First-principles data

| Compound | Space group | System | Functional | Remark | Result | measured |
|---|---|---|---|---|---|---|
| rhombohedral NiRhF6 | R-3 | (10-10) facet, 5.7 Å film | r²SCAN+rVV10 | - | maximum local spin moment 1.774 μ_B | - |
| α-K3NiO2 | - | Ag replacing Ni, 1 in 4 | r2SCAN | - | maximum local spin moment 0.845 μ_B | - |
| triclinic Lu5ScIrO12 | P1 | - | r²SCAN+D3(BJ) | - | maximum local spin moment 1.359 μ_B; enthalpy of mixing ΔH_mix from the R-3 end members Sc6IrO12 and Lu6IrO12 2.517 meV atom⁻¹ | - |
| Gd2ZrO5 | Cmcm | (001) surface, 10.9 Å film | PBEsol | - | maximum local spin moment 6.836 μ_B | - |
| trigonal Ga2B4As3Sb3 | P3m1 | neutral vacancy on the As sublattice (next to 1 B), 36-atom cell | PBEsol | - | maximum local spin moment 0.192 μ_B | - |
| tetragonal Sr2PtH4 | I4/mmm | Rh replacing Pt, 1 in 5 | HSE12s | doubtful: differences from other cells or methods may come from unequal k-meshes, smearings or other settings | maximum local spin moment 0.307 μ_B | - |
| trigonal IrCo3Ni2 | P3m1 | - | HISS | doubtful: the run may have ended in a false, metastable or unconverged electronic or spin state | maximum local spin moment 2.217 μ_B | - |
| Cs2Cu3SnF12 | R-3m | - | rMS-RPBEl | not the ground state | maximum local spin moment 0.781 μ_B | Cs2Cu3SnF12 (monoclinic low-temperature phase, P21/c): ordered moment = 0.52 μB (for Cu, 10 K, neutron powder diffraction) |
| tetragonal DyBiV2O8 | I-4m2 | - | PBEsol | - | maximum local spin moment 4.869 μ_B; enthalpy of mixing ΔH_mix from the I41/amd end members DyVO4 and BiVO4 4.316 meV atom⁻¹ | - |
| monoclinic ordered AlP0.125As0.625Sb0.25 | Cm | neutral vacancy on the Al sublattice (site 3 of 8), 32-atom cell | LDA | - | maximum local spin moment 0.313 μ_B | - |
| monoclinic Rb2VSe5 | C2 | (001) facet, 14.8 Å film | HSE06 | not the ground state | maximum local spin moment 0.153 μ_B | - |
| K2MnSe2 | Ibam | - | PBEsol | not the ground state | maximum local spin moment 4.219 μ_B | - |
| monoclinic ordered PbZr0.5Ti0.5O3 | Cm | H replacing O (next to 2 Zr), 1 in 18 | r2SCAN | - | maximum local spin moment 0.319 μ_B | - |
| monoclinic Rb2NaMnO4 | P2_1/m | (010) facet, 11.9 Å film | PBEsol | - | maximum local spin moment 1.449 μ_B | - |
| monoclinic HCuOF | P2_1/c | - | vdW-DF-C09 | - | maximum local spin moment 0.544 μ_B | - |
| α-Cu2V2O7 | - | (010) facet, 5.1 Å film | WC | not the ground state | maximum local spin moment 0.505 μ_B | - |
| RaBiO2I | Cmcm | Te substituting for I, 1 in 8 | SOGGA | doubtful: differences from other cells or methods may come from unequal k-meshes, smearings or other settings | maximum local spin moment 0.373 μ_B | - |
| triclinic Mg6Ti11BiO30 | P1 | - | LDA+U | - | maximum local spin moment 0.183 μ_B | - |
| β-RbCrCl3 | - | - | PBEsol | not the ground state | maximum local spin moment 3.470 μ_B | - |
| K2CuVS4 | Fddd | (100) surface, 4.0 Å film | HSE06 | - | maximum local spin moment 2.341 μ_B | - |
| trigonal Mn2GeI6 | P-31m | - | HSE06 | not the ground state | maximum local spin moment 4.538 μ_B | - |
| CsKMnCl4Br2 | I-4m2 | - | PBEsol | - | maximum local spin moment 2.878 μ_B; E_MCA (positive: easy axis, negative: easy plane) -0.054 meV atom⁻¹; uniaxial magnetocrystalline anisotropy constant Ku (positive for easy axis) -0.306 MJ/m³; orbital magnetic moment μL of the most magnetic species -0.005 μ_B; enthalpy of mixing ΔH_mix from the I4/mmm end members K2MnCl4Br2 and Cs2MnCl4Br2 6.032 meV atom⁻¹ | - |
| A-type Y2O3 | P-3m1 | P replacing O (6-fold site), 1 in 18 | HISS | doubtful: differences from other cells or methods may come from unequal k-meshes, smearings or other settings | maximum local spin moment 0.620 μ_B | - |
| orthorhombic LiCeSn2 | Cmcm | (001) facet, 6.8 Å film | PBEsol+SOC | doubtful: the run may have ended in a false, metastable or unconverged electronic or spin state | maximum local spin moment 0.654 μ_B; maximum absolute local orbital moment 0.808 μ_B | - |
| NpSeO5 | P21/m | - | HSE06+D3(BJ) | - | maximum local spin moment 0.830 μ_B | - |
| orthorhombic SrNiF4 | Cmc2_1 | (010) facet, 7.2 Å film | LDA | not the ground state | maximum local spin moment 1.664 μ_B | - |
| ilmenite NiTiO3 | R-3 | - | PBEsol | not the ground state | maximum local spin moment 1.478 μ_B | ordered moment = 2.25 μB (ilmenite, for Ni) |
| Rb4IrO4 | I4/m | - | HSE06 | not the ground state | maximum local spin moment 1.443 μ_B | - |
| tetragonal PbO | - | Ir replacing Pb, 1 in 16 | HSE06 | doubtful: differences from other cells or methods may come from unequal k-meshes, smearings or other settings | maximum local spin moment 0.661 μ_B | - |
| cubic NbRhSb | F-43m | (110) facet, 4.3 Å film | HSE06 | - | maximum local spin moment 0.682 μ_B | - |
| orthorhombic Hf2WIrO8 | Cmmm | neutral vacancy on the O sublattice (next to 2 Hf and 1 Ir), 24-atom cell | r2SCAN | - | maximum local spin moment 0.508 μ_B | - |
| tetragonal KMnCl3 | P4/mbm | - | HSE06+SOC | not the ground state | maximum local spin moment 4.600 μ_B; maximum absolute local orbital moment 0.001 μ_B | KMnCl3 (β, Pnma): ordered moment = 3.78 μB (for Mn, spiral magnetic structure) |